Task: estimate the MACE-MPA-0 (machine-learned potential) result for chalcopyrite CuInS₂.
Answer: volume 21.9 Å^3/atom
When it is measured, the volume is 21.04 Å³/atom (diffraction).

Task: estimate the EAM (force field) result for CoPt₇Ni₆ [C2/m].
Answer: volume 12.6 Å^3/atom

Q: What does PBEsol give for TiCo [Pm-3m] (remark: not the ground state)?
A: The volume is 12.7 Å^3/atom.

Q: What does PBE give for tetragonal K₂SnBr₆?
A: The volume is 35.5 Å^3/atom.

Q: What does PBE give for YWFe₆Co₅ [Imm2]?
A: The volume is 12.7 Å^3/atom.

Q: What does PBE give for GaAlN₂ [Cm]?
A: The volume is 11.2 Å^3/atom.

Q: What does SevenNet-l3i5 (machine-learned potential) give for SnGeO₄ [Cmmm] (at 5 gigapascals)?
A: The volume is 10.9 Å^3/atom.

Task: estimate the SevenNet-l3i5 (machine-learned potential) result for FeAs₄ [C2/c] (+4.5% (100) biaxial strain).
Answer: volume 19.4 Å^3/atom

Task: estimate the PBE result for PbSi4CGe4 [Imm2] (+2% biaxial strain in the (001) plane).
Answer: volume 21.7 Å^3/atom

Q: What does PBEsol give for NaLiCu2Se2 [P4mm]?
A: The volume is 17.3 Å^3/atom.

Q: What does PBE give for HgZnGaBi₂ [P2/m]?
A: The volume is 28.9 Å^3/atom.

Task: estimate the r2SCAN result for Ta₅NbRu₆ [C2/m].
Answer: volume 15.8 Å^3/atom